{"compound": "SrAl₂SiO₃N₂", "space_group": "P2₁2₁2₁", "method": "DFT (r2SCAN)", "ε_∞ (r2SCAN)": 3.38}
{"compound": "TaOI₂", "space_group": "C2/m", "method": "DFT (r2SCAN)", "ε_∞ (r2SCAN)": 6.50}
{"compound": "CaHgO₂", "space_group": "R3̄m", "method": "DFT (r2SCAN)", "ε_∞ (r2SCAN)": 3.92}
{"compound": "Ag2SiSe3", "space_group": "Cmc21", "method": "DFT (r2SCAN)", "ε_∞ (r2SCAN)": 7.59}
{"compound": "HgZnO₂", "space_group": "R3̄m", "method": "DFT (r2SCAN)", "ε_∞ (r2SCAN)": 6.13}
{"compound": "Ca₄SiN₄", "space_group": "P2₁/c", "method": "DFT (r2SCAN)", "ε_∞ (r2SCAN)": 5.24}
{"compound": "Y₂Si₃O₉", "space_group": "P6₃/mcm", "method": "DFT (r2SCAN)", "ε_∞ (r2SCAN)": 2.86}
{"compound": "BaSnO₂", "space_group": "C2/c", "method": "DFT (r2SCAN)", "ε_∞ (r2SCAN)": 5.16}
{"compound": "CBTS (BaCu₂SnS₄)", "space_group": "P3₁21", "experimental value": "BaCu2SnS4 (trigonal P31): electronic permittivity = 4.8 (film, spectroscopic ellipsometry)", "method": "DFT (r2SCAN)", "ε_∞ (r2SCAN)": 7.85}
{"compound": "gallium arsenide (GaAs)", "experimental value": "electronic permittivity = 11.1 (zincblende, 298 K, semi-insulating, IR reflectance)", "method": "DFT (r2SCAN)", "ε_∞ (r2SCAN)": 11.64}
{"compound": "Na₂CuTaSe₄", "space_group": "P4̄2m", "method": "DFT (r2SCAN)", "ε_∞ (r2SCAN)": 3.23}
{"compound": "thorite (thorium silicate)", "method": "DFT (r2SCAN)", "ε_∞ (r2SCAN)": 3.51}
{"compound": "Ba₂Ag₂HfSe₅", "space_group": "C2/m", "method": "DFT (r2SCAN)", "ε_∞ (r2SCAN)": 8.14}
{"compound": "Ga₃AlO₆", "space_group": "P1̄", "method": "DFT (r2SCAN)", "ε_∞ (r2SCAN)": 3.55}
{"compound": "Al₂BiP", "space_group": "I4̄2d", "method": "DFT (r2SCAN)", "ε_∞ (r2SCAN)": 10.63}
{"compound": "dolomite-type barium titanium borate", "method": "DFT (r2SCAN)", "ε_∞ (r2SCAN)": 3.82}